formula  symmetry  case  method  remark  result  observed
Au2Te2S  -  2D form  DFT (r2SCAN)  -  E_vac − EF 4.9 eV  -
CdCrS2  R3m  -  DFT-LDA  -  atomic volume 21 Å³/atom  -
tetragonal LaLuAl2O6  P4/mmm, no. 123  7.5 GPa  DFT (PBEsol)  -  electron band mass 0.47 m₀  -
trigonal HfSi5C6  P3m1, no. 156  -  SCAN  -  directionally averaged hole effective mass (harmonic mean) 0.755 m₀  -
hexagonal boron nitride (BN)  P-6m2, no. 187  -  GFN1-xTB (tight binding)  doubtful  electron band mass 1.53 m₀  -
rock-salt scandium arsenide  Fm-3m, no. 225  (001) biaxial strain, ε = +1%  DFT (PBE)  without LO-TO splitting  highest Γ-point phonon frequency 237 1/cm  -
orthorhombic TaTi3Si4  Pmmm, no. 47  -  DFT (PBE)  doubtful: it includes the strain energy of another functional's geometry  E_form -0.5 eV/atom  -
ZrTiSe4  I-4m2  +3% biaxial strain in the (001) plane  PET-OMat-S (machine-learned potential)  -  atomic volume 26 Å³/atom  unstrained ZrTiSe4 (P2/m): volume = 23.13 Å³/atom (diffraction)
B8 aluminum phosphide  -  -  PET-OMat-S (machine-learned potential)  -  atomic volume 16 Å³/atom  -
tetragonal Cs6FeZnCl10  I-42m, no. 121  -  PET-OMat-S (machine-learned potential)  -  E_form -1.8 eV/atom  -
rutile germanium dioxide  P4_2/mnm, no. 136  +0.75% strain applied along the [110] axis  DFT (PBE)  -  cell length a 4.506 angstrom; cell length c 2.900 angstrom; density 5.901 g/cm³; mean nearest-neighbor separation 1.900 angstrom; minimum distance from Ge to its nearest neighbors 1.897 angstrom; maximum first-shell Ge–neighbour separation r_max 1.965 angstrom  unstrained GeO2 (rutile, P42/mnm): a = 4.394, c = 2.852 Å; unstrained GeO2 (α, tetragonal, P42/mnm): density = 6.239 g/cm³ (293 K)
orthorhombic NiMn  Amm2, no. 38  15 GPa  rev-vdW-DF2  -  atomic volume 10 Å³/atom  NiMn (P4/mmm) at ambient pressure: volume = 11.89 Å³/atom (diffraction)
rhombohedral EuSrAsI  R3m, no. 160  applied [1-100]–[0001] shear of +2.25%  DFT (r2SCAN)  -  highest spin magnetic moment among all atomic sites 6.555 Bohr magnetons  -
La2PdCoSi4  Amm2  -  MACE-MPA-0 (machine-learned potential)  -  E_form -0.7 eV/atom  -
CoAl2  I4/mmm  -  AM05  -  atomic volume 15 Å³/atom  -
rhombohedral Ga5As4Sb  R3m, no. 160  (10-10) biaxial strain, ε = -1%  GFN1-xTB (tight binding)  -  atomic volume 25 Å³/atom  -
cubic lead titanate (PbTiO3)  Pm-3m, no. 221  cell parameters taken from PbSnO3  GW (G₀W₀@PBE)  -  calculated VBM–CBM gap 2.7 eV  -
cubic lithium oxide (Li2O)  Fm-3m, no. 225  (111) biaxial strain, ε = +1.6%  DFT (r2SCAN)  -  atomic volume 8 Å³/atom  unstrained Li2O (Fm-3m): volume = 8.23 Å³/atom (diffraction)
orthorhombic Cr2Nb4Si5  Ibam, no. 72  -  DFT (PBE)  -  cell length a 7.884 angstrom; lattice constant b 16.30 angstrom; cell length c 4.958 angstrom  -
tetragonal MnNi6Al  P4/mmm, no. 123  -  DFT (PBE)  -  density 7.958 g/cm³; mean nearest-neighbor separation 2.517 angstrom; cell length a 5.041 angstrom; cell length c 3.565 angstrom; average Mn-site bond length (12 nearest neighbors) 2.519 angstrom  -
tetragonal KNaH2  P4/mmm, no. 123  applied [110]–[001] shear of +1.5%  DFT-LDA  -  mean nearest-neighbor separation 2.575 angstrom; minimum distance from Na to its nearest neighbors 2.575 angstrom; maximum first-shell Na–neighbour separation r_max 2.579 angstrom  -
orthorhombic Al2AsSb  Pmn2_1, no. 31  -4.5% strain applied along the [010] axis  DFT (PBEsol)  -  maximum first-shell Sb–neighbour separation r_max 2.631 angstrom; average strain perpendicular to the loading direction 1.149 %  -
triclinic SrV2P4O14  P-1, no. 2  -0.75% strain applied along the [010] axis  DFT (PBEsol)  -  maximum first-shell V–neighbour separation r_max 2.089 angstrom; average strain perpendicular to the loading direction 0.476 %  -
C14 ScFe2  -  -3% biaxial strain parallel to (10-10), zero out-of-plane strain  DFT-LDA  -  near-Fermi-level density of states (DOS, window half-width ≈ 0.4 eV) 0.922 states/eV per atom; spin polarization near the Fermi level 1.93 %; highest spin magnetic moment among all atomic sites 1.430 Bohr magnetons  -